CaTeO3 (P21/c): calculated and measured properties

Volume: calculated: DFT-r2SCAN 17.09 Å³/atom; r2SCAN+rVV10 16.45 Å³/atom | measured: 16.89 Å³/atom (diffraction)